DFT results

Formula & Space group & observed & Functional & Remark & Result \\
\hline
iodine monochloride (ICl) & P2_1/c, #14 & volume = 35.72 Å³/atom (diffraction) & HSE06+D3 & - & atomic volume 33.2 Å³ per atom \\
grossular (Ca3Al2Si3O12) & - & refractive index = 1.734 (grossular garnet, at 589 nm) & revPBE & of the electrons alone, at long wavelengths & refractive index (RI) 1.79; birefringence δ 0.000 \\
calcite-type cadmium carbonate & - & bulk modulus = 97 GPa & r²SCAN+D3, Reuss's bound, as under hydrostatic pressure & - & K0 103 GPa \\
tetragonal CsPb2Br5 & - & bulk modulus = 11.5 GPa (tetragonal layered, high-pressure diffraction) & SCAN, Reuss's bound, as under hydrostatic pressure & - & K0 14 GPa \\
pyrite-type nickel diselenide & Pa-3, #205 & - & vdW-DF-cx & - & net magnetic moment μ 0.00 μB/atom \\
C15 CaAl2 & - & Young's modulus = 85.5 GPa (nanoindentation), C11 = 97 GPa & r²SCAN+rVV10 & - & isotropic shear modulus 46.3 GPa; E_iso 111 GPa; Poisson's ratio of a randomly oriented polycrystal 0.200; elastic stiffness constant C11 125 GPa; elastic stiffness constant C12 30.0 GPa; elastic stiffness constant C13 30.0 GPa \\
orthorhombic lanthanum rhodate & - & - & SCAN & - & ΔHf -2.46 eV/atom \\
KNb3O8 & Cmcm & a = 3.799, b = 21.16, c = 8.903 Å (diffraction, on the paper's own axes) & B3LYP & - & cell length a 3.806 Å; b-axis length 21.667 Å; c 9.072 Å \\
Ba1 O9 Te4 & C2/c, #15 & - & PBE0 & - & cell length a 19.977 Å; b-axis length 4.568 Å; c 23.238 Å; β 112.93 deg \\
rock-salt europium sulfide & Fm-3m, #225 & saturation moment per atom = 3.48 μB (NaCl type) & r2SCAN meta-GGA & - & net magnetic moment μ 3.50 μB/atom \\
rock-salt MgS & Fm-3m & - & AM05 & - & computed Eg (direct) 3.70 eV \\
Cd1 Cs1 Gd1 Se3 & Cmcm, #63 & - & rVV10 & - & spin magnetic moment of Gd 6.88 μ_B \\
tetragonal LaOCl & P4/nmm & formation enthalpy = -1005 kJ/mol (powder, 298 K, LaCl3 hydrolysis equilibrium with La solution calorimetry) & vdW-DF3-opt2 & - & ΔHf -3.42 eV/atom \\
beta-AgI & P63mc & formation enthalpy = -14.9 kcal/mol (hexagonal) & B3LYP & - & ΔHf -0.47 eV/atom \\
Cd3 Cs2 Te4 & Ibam, #72 & band gap = 2.45 eV (direct) & HSE06+D3 & - & computed Eg (direct) 2.57 eV \\
calcium stannate (CaSnO3) & Pnma, #62 & - & MS2 & - & elastic stiffness constant C33 245 GPa; elastic stiffness constant C44 72.9 GPa; elastic stiffness constant C66 91.2 GPa \\
cubic zirconia & Fm-3m, #225 & zone-centre TO phonon = 354 cm⁻¹ (fluorite) & vdW-DF2 & - & zone-centre transverse optical phonon frequency 206 1/cm \\
Zr2SnC MAX phase & P63/mmc & Young's modulus = 178 GPa (211 MAX phase) & vdW-DF3-opt2 & - & isotropic shear modulus 84.8 GPa; E_iso 211 GPa; Poisson's ratio of a randomly oriented polycrystal 0.242; elastic stiffness constant C11 235 GPa; elastic stiffness constant C12 68.4 GPa; elastic stiffness constant C13 94.4 GPa \\
vanadium(III) chloride (VCl3) & R-3, #148 & formation enthalpy = -581 kJ/mol (BiI3 type) & revTPSS & it relaxed far from the starting structure & ΔHf -1.31 eV/atom \\
Y3Sc2Al3O12 garnet & - & a = 12.324 Å & r²SCANh & - & cell length a 12.309 Å \\
cubic spinel cadmium indate & - & volume = 13.75 Å³/atom (diffraction) & optB86b-vdW & - & atomic volume 14.1 Å³ per atom \\
LiCAF (LiCaAlF6) & P-31c, #163 & Young's modulus = 96 GPa & r²SCANh & - & isotropic shear modulus 39.6 GPa; E_iso 101 GPa; Poisson's ratio of a randomly oriented polycrystal 0.276; elastic stiffness constant C11 126 GPa; elastic stiffness constant C12 45.9 GPa; elastic stiffness constant C13 55.0 GPa \\
Ag7PbP3S12 & P21/c & volume = 21.37 Å³/atom (293 K, diffraction) & PBE+D3 & - & atomic volume 20.9 Å³ per atom \\
tetragonal Heusler Rh2FeSn & - & a = 4.15, c = 6.912 Å (tetragonally distorted Heusler, 293 K) & HSE06 hybrid DFT & - & cell length a 4.153 Å; c 6.914 Å \\